{"compound": "Cu3IBr2", "space_group": "P-3m1", "method": "GGA-PBE", "volume [Å³ per atom]": 21.1}
{"compound": "In6As5Sb", "space_group": "P3m1, No. 156", "method": "GGA-PBEsol", "cell parameter a [Å]": 4.357, "lattice parameter c [Å]": 21.37, "calculated density [g cm⁻³]": 5.600, "average nearest-neighbour interatomic distance [Å]": 2.648, "shortest Sb nearest-neighbour distance [Å]": 2.752, "distance from antimony to the furthest atom in its first coordination sphere [Å]": 2.818}
{"compound": "PtZnSb2", "space_group": "P-3m1", "method": "r²SCAN", "density of states at the Fermi energy [states/eV per atom]": 0.379, "average v_F [10⁵ m/s]": 6.199}
{"compound": "sodium nickel titanium oxide Na2NiTiO4", "space_group": "P2/m, No. 10", "method": "PBEsol+U", "magnetic moment per atom [μ_B/atom]": 0.25}
{"compound": "Mg3Sb2", "space_group": "Pn-3m", "measured": "Mg3Sb2 (P-3m1): volume 26.18 Å³/atom (diffraction)", "method": "GGA-PBEsol", "volume [Å³ per atom]": 28.6}
{"compound": "tin zinc oxide SnZn3O4", "space_group": "P4/mmm, No. 123", "method": "MACE-MPA-0 (machine-learned potential)", "formation energy per atom [eV/atom]": -1.15}
{"compound": "Zr5CN4", "space_group": "R-3m, No. 166", "method": "PET-OMat-S (machine-learned potential)", "elastic modulus C44 [GPa]": 153.8}
{"compound": "ScCu2InO4", "space_group": "P-3m1", "method": "GGA-PBEsol", "elastic modulus C33 [GPa]": 366.1, "elastic modulus C44 [GPa]": 18.60, "VRH Poisson's ratio": 0.366, "polycrystalline longitudinal elastic wave velocity v_l [km/s]": 5.958, "polycrystalline shear wave velocity [km/s]": 2.740, "Debye temperature (elastic) [K]": 389.6}
{"compound": "indium gold oxide In3Au5O4", "space_group": "C2/m, No. 12", "method": "PBE+D4", "volume [Å³ per atom]": 19.7}
{"compound": "GeSi2S6", "space_group": "C222, No. 21", "method": "AM05", "remark": "doubtful", "effective mass of electrons [m_0]": 0.42}
{"compound": "Mn3Co2RuGe6", "space_group": "Cmmm", "method": "GGA-PBEsol", "remark": "doubtful", "electronic density of states near the Fermi level (within about 0.4 eV) [states/eV per atom]": 0.785, "near-E_F spin polarization [%]": -7.54}
{"compound": "HfMoSi2C4", "space_group": "P3m1, No. 156", "system": "-2% biaxial strain in the (0001) plane", "method": "GGA-PBE", "energy difference ΔE with respect to the unstrained lattice [meV per atom]": 12.15, "average in-plane stress (σ_xx + σ_yy)/2 (tensile > 0) [GPa]": -7.941}